formula; space group; functional; result; experimental value
Mg3CrH7; Cmcm; r2SCAN meta-GGA; E_f -0.18 eV atom⁻¹; -
YGdH2Br4; P-6m2; r²SCAN+rVV10; E_f -1.75 eV atom⁻¹; -
cubic perovskite MnPbO3; -; r²SCAN+U; "interband imaginary permittivity ε″ at 3 eV 1.5; interband imaginary permittivity ε″ at 5 eV 6.0"; -
MoCl2; Cmce; r²SCAN+U+rVV10 shifted to the HSE06 gap; "refractive index n along [100] at λ = 589 nm 2.61; refractive index for 589 nm light polarised parallel to the b-axis 2.53; c-axis refractive index at 589 nm 2.53"; -
IrNdGe2; Immm; r2SCAN meta-GGA; N(EF) with SOC 0.35 per eV per atom; -
In2Ag5F12; C2/m; r2SCAN meta-GGA; "mean Ag Bader volume 18.2 Å³; mean In Bader volume 11.6 Å³; mean F Bader volume 14.7 Å³"; -
Ce2Co3Ge5; Ibam; r2SCAN meta-GGA; "cerium 5d occupation number per atom 2.5; DOS-weighted average of E − EF over occupied Ce 5d states -2.98 eV; cerium 4f occupation number per atom 1.1; DOS-weighted average of E − EF over occupied Ce 4f states -0.61 eV; cobalt 3d occupation number per atom 7.9; DOS-weighted average of E − EF over occupied Co 3d states -1.74 eV"; -
Tl2IBr; P4/mmm; r²SCAN+rVV10; "EFG Vzz (I) -0.178 ×10²¹ V/m²; ηQ(I) 0.00; abs(CQ) for I 2.97 MHz; highest I NQR frequency 0.890 MHz; EFG Vzz (Br) 0.083 ×10²¹ V/m²; ηQ(Br) 0.00"; -
ScYSe3; R3; r²SCAN+rVV10; "electron effective mass mn* (density of states) 5.7 m_e; NC (300 K) 3.4e+20 per cm³; energy separation to the next conduction band 0.36 eV; hole eff. mass 0.65 m_e; mdh* 0.89 m_e; valence band effective density of states Nv at 300 K 2.1e+19 per cm³"; -
TaRu5; Cmmm; r2SCAN meta-GGA; "5d-projected local density of states at the Fermi level per eV per tantalum atom 0.39; 4d-projected local density of states at the Fermi level per eV per ruthenium atom 0.95"; -
NbSnSb; Fddd; r2SCAN meta-GGA; "spectral reflectance R(λ) at 450 nm 52 %; spectral reflectance R(λ) at 550 nm 54 %; spectral reflectance R(λ) at 633 nm 53 %; spectral reflectance R(λ) at 650 nm 52 %"; -
C7H13NO2; P-1; r²SCAN+rVV10; atomic volume 7.4 Å³ per atom; volume 8.07 Å³/atom (293 K, diffraction)
Sc3Zr; Imm2; r2SCAN meta-GGA; "mean net atomic charge of Sc from Bader analysis 0.83 e; mean net atomic charge of Zr from Bader analysis -2.49 e"; -
Cs2S2O7; C2/c; r2SCAN meta-GGA; "abs(CQ) for S 13.2 MHz; highest S NQR frequency 6.61 MHz"; -
HfMoN; P4/nmm; r2SCAN meta-GGA; bulk resistivity times mean free path along the axis where the product is largest 15.5 ×10⁻¹⁶ Ω m²; -
RbSbH2Cl8; P-1; r²SCAN+rVV10; "EFG Vzz (Rb) -4.62 ×10²¹ V/m²; ηQ(Rb) 0.92; abs(CQ) for Rb 14.9 MHz; highest Rb NQR frequency 8.44 MHz; EFG Vzz (Sb) 2.24 ×10²¹ V/m²; ηQ(Sb) 0.72"; -